Simulation summary

ordered Ta0.5Nb0.5C (11-20) in P-6m2, no. 187, 9.1 Å thick layer by GGA-PBE => density of states N(E) averaged over approximately E_F ± 0.2 eV 0.560 states/eV per atom
ordered Ta0.5Nb0.5P (010) in Pmm2, no. 25, 14.9 Å thick layer by GGA-PBEsol => density of states N(E) averaged over approximately E_F ± 0.2 eV 0.395 states/eV per atom
Ta2NbCN2 (010) in Amm2, no. 38, 13.7 Å thick layer by BLYP => density of states N(E) averaged over approximately E_F ± 0.2 eV 0.396 states/eV per atom
TiP-type HfAs (11-20), 3.8 Å thick layer by r2SCAN meta-GGA => density of states N(E) averaged over approximately E_F ± 0.2 eV 0.481 states/eV per atom
VSSe in P3m1, no. 156 by DFT-LDA => density of states N(E) averaged over approximately E_F ± 0.2 eV 0.749 states/eV per atom
PdTiMoS6 in Cm, sheet, 1 layer by optB88-vdW => density of states N(E) averaged over approximately E_F ± 0.2 eV 0.231 states/eV per atom
FeB in I41/amd by GGA-PBEsol => density of states N(E) averaged over approximately E_F ± 0.2 eV 0.697 states/eV per atom, spin polarisation near the Fermi level -69.58 %, largest on-site spin moment 1.369 Bohr magnetons; vs observed: FeB (Pnma): ordered moment 1.1 μB (for Fe, 4 K, magnetisation)
Au2Cu in P-3m1, no. 164 by LDA (VWN) => density of states N(E) averaged over approximately E_F ± 0.2 eV 0.281 states/eV per atom, average band velocity magnitude at E_F 11.49 10⁵ m/s